We ran DFT-PBEsol on Rb₂HCl (P4/mmm) and found that its Debye temperature from elastic constants is 185.8 K.
When VNi (Pmma) is calculated with DFT-PBEsol, the volume per atom is 11.4 A^3/atom.
When PdAu (R-3m) is calculated with AM05, the E_form is -0.06 eV per atom.
We ran DFT-PBEsol on Ti3CoPt2Si3 (P3m1) (-2% biaxial strain in the (0001) plane) and found that its density of states within about 0.2 eV of the Fermi energy is 0.487 states/eV per atom, its E_strain is 8.504 meV/atom and its average in-plane stress (tensile positive) is -4.392 GPa.
When Ca2LaBiO6 (C2/m) is calculated with DFT-PBEsol, the polycrystalline transverse sound velocity is 2.879 km s⁻¹ and the Debye temperature from elastic constants is 389.3 K.
When Na3InCl6 (R3) (at 3 GPa) is calculated with r2SCAN+SOC, the volume per atom is 22.7 A^3/atom.
When Ga₄Al₃SbAs₆ (R3m) (under +2.25% shear between [112̄0] and [0001]) is calculated with hybrid DFT (HSE06), the mean distance to the closest neighbouring atom is 2.469 Å, the shortest center-to-vertex distance in the As coordination polyhedron is 2.455 Å and the largest As–ligand distance in the first coordination shell is 2.488 Å.
When orthorhombic calcium zirconium trioxide (Pnma) ([010] axis strained uniaxially by -1.6%) is calculated with DFT (r2SCAN), the cell parameter a is 5.798 Å, the lattice parameter b is 7.894 Å, the c is 5.611 Å, the crystallographic density Dx is 4.637 g/cc, the mean distance to the closest neighbouring atom is 2.139 Å and the shortest center-to-vertex distance in the O coordination polyhedron is 2.083 Å. As measured, CaZrO3 (Pnma) has a = 5.759, b = 8.007, c = 5.583 Å (diffraction, on the paper's own axes). As measured, unstrained CaZrO3 (perovskite type, Pnma) has a density of 4.621 g/cm³ (X-ray cell volume).